* LiZnPS4 in I-4: r²SCAN+rVV10 theoretical VBM–CBM gap 3.00 eV [lab value: band gap = 3.38 eV (powder, optical gap)]
* Ag3GeS3Cl in Cmc21: DFT-r2SCAN magnetic moment per atom 0.00 μB per atom
* In2GaAlP4 in I-42m: QSGW lowest direct quasiparticle bandgap at the QSGW level 2.50 eV
* Cs2Li2ZrTe4 in C2/m: DFT-PBEsol theoretical smallest direct band-gap energy Eg,dir 0.27 eV
* IrSi3P3 in Cm: DFT-r2SCAN ε∞ 13.34
* lead nickelate in R-3: r²SCAN+U maximum local magnetic moment 1.70 Bohr magnetons, spontaneous magnetization 0.00 T, magnetic energy difference ΔE = E_other − EFM (lowest-energy other order) -4 meV per magnetic atom
* TlBa3N3 in P6_3/m: DFT-r2SCAN magnetic moment per atom 0.00 μB per atom
* Ho2CrO6 in P2_1/m: r²SCAN, Reuss's bound at 300 K Reuss bulk modulus KR at room temperature (r2SCAN) 66.4 GPa
* hexagonal monocalcium aluminate: DFT-r2SCAN ε∞ 2.77, minimum optical vibrational frequency 54 1/cm, frequency of the highest optical mode at the Γ point (LO–TO splitting included) 926 1/cm, 1/ε∞ − 1/ε_0 0.249
* thallium(I) arsenate in Imm2: DFT-r2SCAN ρ 7.96 g/cm3, E_hull (compound itself excluded from the hull) 34 meV atom⁻¹, E_coh per atom 3.71 eV atom⁻¹
* RaSr3 in Fm-3m: DFT-r2SCAN heat of formation 0.03 eV atom⁻¹
* IrSiAs3 in P2_1: DFT-r2SCAN heat of formation -0.31 eV atom⁻¹